First-principles data

crystal; symmetry; case; theory; result; lab value
CsYIn₂I₄Br₂; No. 1; -1% axial strain in the [001] direction; evGW0@r²SCAN; calculated Eg (direct) 4.220 eV; -
WMo₃Se₈; No. 187; -0.75% axial strain in the [112̄0] direction; HSE06+D3(BJ); "calculated Eg (direct) 1.942 eV; energy relative to the unstrained structure 0.707 meV atom⁻¹; uniaxial tensile stress (negative in compression) -1.632 GPa"; -
Ga₃Al₂P₅; No. 160; -; DFT-LDA; calculated Eg (direct) 1.784 eV; -
SrLa₂S₂F₄; No. 139; +1% biaxial strain parallel to (001); GW (G0W0@HSE06); calculated Eg (direct) 3.715 eV; -
yavapaiite-type BaGeP₂O₈; -; -; M11; calculated Eg (direct) 12.02 eV; -
ZnCN₂; No. 122; at 6 GPa; AM05+U; calculated Eg (direct) 4.091 eV; -
chalcopyrite AgGaS2; I-42d; +1.2% uniaxial strain along [110]; DD-r²SCANH; calculated Eg (direct) 2.615 eV; unstrained AgGaS2 (I-42d): band gap = 2.73 eV
SiC; Imm2; -0.8% biaxial strain in the (100) plane; LC-ωPBE; calculated Eg (direct) 7.789 eV; unstrained SiC (3C, F-43m): smallest direct gap = 6.0 eV (298 K)
La₃AgO₆; No. 10; -; rMS-RPBEl; calculated Eg (direct) 1.498 eV; -
In2Al2AsSb3; P3m1; -; B1WC; calculated Eg (direct) 0.452 eV; -
CuHg₂ScSe₄; No. 82; -; r2SCAN meta-GGA; calculated Eg (direct) 0.873 eV; -
SrCa₅As₃At₃; No. 8; at 6 GPa; HSE06 hybrid DFT; calculated Eg (direct) 2.301 eV; -